LiCuZr4S8 (F-43m) / PBEsol / computed bandgap 0.00 eV
MnP-type nickel monosilicide (Pnma), (001)-plane biaxial strain: -2% / GFN1-xTB (tight binding) (remark: doubtful: it relaxed to a cell whose proportions differ from the given one's by over 8%) / V/N 13.7 A^3/atom [measured: unstrained NiSi (Pnma): volume = 12.09 Å³/atom (diffraction)]
Cd₂Cs₂Br₃F₃ (R3̄m) / LDA / E_f -1.96 eV atom⁻¹
NdPd2As2 (I4/mmm) / PBEsol / net magnetization 0.68 μ_B/atom
2H-CuScO₂ / r²SCAN / frequency of the lowest Γ-point optical mode (negative values denote imaginary frequencies) 54.55 cm-1
AlGaO₃ (Cm) / PBEsol+D3(BJ) (remark: doubtful) / hole conductivity effective mass (directional harmonic mean) 3.836 m_0
VCaBaO₄ (I4mm) / revTPSS / net magnetization 0.12 μ_B/atom
Sn₂Cu₃Ag₃ (Pm), (001)-plane biaxial strain: -2% / PBEsol / V/N 15.9 A^3/atom
LuYOsZn (F-43m) / PBEsol (remark: without LO-TO splitting) / highest Γ-point phonon frequency 186 cm-1
Al₂AsN (Cm) / PBE (remark: doubtful: it includes the strain energy of another functional's geometry) / E_f -0.70 eV atom⁻¹
Cr₂SbTe (P6̄m2), (0001)-plane biaxial strain: +1.2% / r²SCAN / lattice parameter a 4.105 Å / c lattice constant 6.206 Å / calculated density 6.479 g/cm3 / nearest-neighbor distance averaged over all atoms 2.821 Å / shortest bond length from Te to its first coordination sphere 2.858 Å / d_max from Te to its first coordination shell 2.858 Å
Ga₆Ca (Pm3̄m) / WC / E_f 0.20 eV atom⁻¹
ZnCoPb₂S₄ (P4/mmm) / PBE+U (remark: doubtful) / largest single-site spin moment (m_max) 1.297 μ_B
hcp elemental silver (P6₃/mmc), under biaxial strain of +3% in the (0001) plane, other dimensions fixed / PBEsol / density of states N(E) averaged over approximately EF ± 0.2 eV 0.294 states/eV per atom / mean Fermi velocity ⟨vF⟩ 12.90 10⁵ m/s / mean in-plane stress σ∥ (positive = tensile) 6.568 GPa
BiAgCl₄, two-dimensional structure, uniaxially strained by +4% along a shortest lattice vector / PBEsol / in-plane transverse strain -1.762 %
GeSi₇ (R3), strained +2.25% in shear between [11̄00] and [0001] / Tersoff (force field) / strain energy 1.170 meV/atom / shearing stress 0.896 GPa